{"compound": "thulium monotelluride", "space_group": "P63/mmc, No. 194", "method": "r²SCAN", "volume [Å³ per atom]": 28, "experimental value": "TmTe (Fm-3m): volume = 27.67 Å³/atom (diffraction)"}
{"compound": "MnTaNb2S6", "space_group": "P21, No. 4", "method": "r2SCAN+rVV10", "volume [Å³ per atom]": 19}
{"compound": "Li2Ti2VN5", "space_group": "C2/c, No. 15", "method": "r²SCAN", "volume [Å³ per atom]": 11}
{"compound": "MgNiMnO4", "space_group": "C2/c", "method": "r2SCAN+U", "volume [Å³ per atom]": 10}
{"compound": "Bi2Cu2Se5", "space_group": "P-3m1", "method": "r2SCAN+rVV10", "volume [Å³ per atom]": 25}
{"compound": "Mg3V7Si5O20", "space_group": "C2/m", "method": "r2SCAN+U", "volume [Å³ per atom]": 10}
{"compound": "Ba2Mn2O5", "space_group": "C2, No. 5", "method": "HSE06", "volume [Å³ per atom]": 14}
{"compound": "CoFe3Sc3SnO12", "space_group": "P63mc", "method": "r2SCAN+U", "volume [Å³ per atom]": 11}
{"compound": "Ni2In2O5", "space_group": "P-3, No. 147", "method": "r2SCAN+U", "volume [Å³ per atom]": 11}
{"compound": "PdCu", "space_group": "Cmcm, No. 63", "method": "r²SCAN", "volume [Å³ per atom]": 13, "experimental value": "PdCu (Pm-3m): volume = 13.34 Å³/atom (diffraction)"}
{"compound": "Fe3Rh4In", "space_group": "P4/mmm, No. 123", "method": "r²SCAN", "volume [Å³ per atom]": 14}
{"compound": "CuGaSi2", "space_group": "Cmmm", "method": "r²SCAN", "volume [Å³ per atom]": 17}
{"compound": "LaNiInRuO6", "space_group": "P21/c, No. 14", "method": "r2SCAN+U", "volume [Å³ per atom]": 12}
{"compound": "PrCoCH", "space_group": "P42/mmc, No. 131", "method": "r²SCAN", "volume [Å³ per atom]": 13}
{"compound": "Zn9Fe3N8", "space_group": "P-1", "method": "r²SCAN", "volume [Å³ per atom]": 11}
{"compound": "BaSrTiF6", "space_group": "C2/m, No. 12", "method": "r2SCAN+U", "volume [Å³ per atom]": 16}